When Si$_3$As$_3$N (P6$_3$/m, #176) (under biaxial strain of +3% in the (0001) plane, other dimensions fixed) is calculated with PET-OMat-S+D3(BJ) (machine-learned potential), the strain-induced change in total energy is 15.97 meV per atom and the direction-averaged in-plane stress σ$_{ip}$ (positive for tension) is 4.062 GPa.
We ran PBEsol on AlGa$_2$P$_2$Sb (P3m1, #156) (fixed Ga$_2$AlP$_2$As cell) and found that its D(E) averaged from about 0.2 eV below to about 0.2 eV above E$_F$ is 0.065 states/eV per atom.
When Zr$_2$HfSiO$_8$ (C2/m, #12) (uniaxial [100] strain of -3%) is calculated with GW (G0W0 from PBE), the calculated direct gap E$_g$,dir is 4.295 eV.
When HfSiC2 (P3m1) (+3% biaxial strain in the (0001) plane) is calculated with WC, the calculated direct gap E$_g$,dir is 0.922 eV.
We ran LDA on Rh$_6$GeSi (P4/mmm, #123) (remark: doubtful: it includes the strain energy of another functional's geometry) and found that its ΔH$_f$ is -0.27 eV per atom.
We ran PBEsol on Sr$_2$TiZrS$_6$ (strontium titanium zirconium sulfide) (P4/mmm, #123) and found that its ρ is 3.712 g cm⁻³, its mean nearest-neighbor separation is 2.576 angstrom, its unit-cell parameter a is 4.853 angstrom, its c-axis lattice parameter is 9.622 angstrom and its S-site bond length averaged over the 2 nearest neighbours is 2.420 angstrom.
When NiAs-type CrSb (P6$_3$/mmc, #194) is calculated with PBEsol, the D(E) averaged from about 0.2 eV below to about 0.2 eV above E$_F$ is 0.585 states/eV per atom, the Fermi velocity averaged over the Fermi surface is 4.540 10⁵ m/s, the DOS spin polarization near E$_F$ is 22.23 % and the maximum local spin moment is 2.631 Bohr magnetons. When it is measured, the ordered moment is 2.7 μB (for Cr, 298 K, neutron diffraction).
When Co$_3$S$_4$ (cobalt sulfide) (Fd$\bar{3}$m, #227) is calculated with PBE, the volume per atom is 14.3 Å³ per atom. In experiments on it, the volume is 14.91 Å³/atom (diffraction).
When half-Heusler NiDySb is calculated with MACE-MPA-0 (machine-learned potential), the ΔH$_f$ is -0.91 eV per atom.
When HfZrO$_4$ (hafnium zirconium oxide) (P$\bar{4}$m2, #115) (shear strain of +2.25% between the [110] and [001] directions) is calculated with AM05, the calculated direct gap E$_g$,dir is 4.257 eV.
When Sc$_3$GaAl$_2$N$_6$ (scandium gallium aluminum nitride) (Amm2, #38) (-1.2% (100) biaxial strain) is calculated with r2SCAN, the volume per atom is 11.7 Å³ per atom.
We ran PBE on Ti$_3$C$_2$ (titanium carbide) (R3m, #160) and found that its ρ is 4.566 g cm⁻³, its mean nearest-neighbor separation is 2.097 angstrom, its unit-cell parameter a is 3.094 angstrom, its c-axis lattice parameter is 22.06 angstrom and its average first-shell bond length around the Ti site is 2.141 angstrom.
We ran PBE on TaSbS$_5$ (I4mm, #107) and found that its D(E) averaged from about 0.2 eV below to about 0.2 eV above E$_F$ is 0.449 states/eV per atom.
When YInAl$_2$O$_6$ (yttrium indium aluminum oxide) (R32, #155) (-3% (0001) biaxial strain) is calculated with PET-OMAD-S+D3(BJ) (machine-learned potential), the volume per atom is 9.4 Å³ per atom.
When Bi$_2$Se$_3$ (bismuth selenide) (Immm, #71) is calculated with r2SCAN (remark: doubtful), the D(E) averaged from about 0.2 eV below to about 0.2 eV above E$_F$ is 0.512 states/eV per atom.
When SnGeSeTe (Pmn2$_1$, #31) is calculated with rev-vdW-DF2, the volume per atom is 27.8 Å³ per atom.